Simulation summary

Crystal & Symmetry & Theory & Volume [Å³/atom] & expt. \\
\hline
Na$_3$Fe$_4$Sb$_4$ & I4mm & r²SCAN & 23.9 & - \\
elpasolite caesium sodium bismuth chloride & - & r²SCAN & 32.2 & volume = 31.87 Å³/atom (298 K, diffraction) \\
ZnFe$_2$CrO$_6$ & R3 & r²SCAN+U & 10.0 & - \\
K$_4$ZrO$_4$ & P$\bar{4}$3m & HSE06 & 20.1 & - \\